Computed values

We ran PBE+U on rhombohedral Ag6CuCrF12 (space group R-3, #148) and found that its largest spin moment on one atom is 2.920 μB.
When monoclinic GdGa2AlO6 (space group Cm, #8) (on the lattice of InGa2AlO6) is calculated with PBEsol, the largest spin moment on one atom is 6.765 μB.
We ran PBE+U on rhodochrosite (MnCO3) (space group R-3c) (+0.5% uniaxial strain along [11-20]) and found that its largest spin moment on one atom is 4.665 μB. Experimentally, unstrained MnCO3 (calcite, R-3c) has an ordered moment of 5 μB (for Mn).
We ran PBE on Ta6Cr3Mn3C2 (space group Imm2) and found that its largest spin moment on one atom is 1.380 μB.
We ran HSE03 on KCoF3 (space group P4/mmm) and found that its largest spin moment on one atom is 2.774 μB. Measurements on it find an ordered moment of 3.33 μB (powder, for Co, neutron diffraction).
When Lu5Cr2B2C5 (space group Cmmm) is calculated with PBE, the largest spin moment on one atom is 0.000 μB.
We ran r2SCAN on rhombohedral La2CoNiO6 (space group R-3, #148) and found that its largest spin moment on one atom is 1.500 μB.
We ran r2SCAN on La4TlCoO8 (space group Cmmm) and found that its largest spin moment on one atom is 2.350 μB.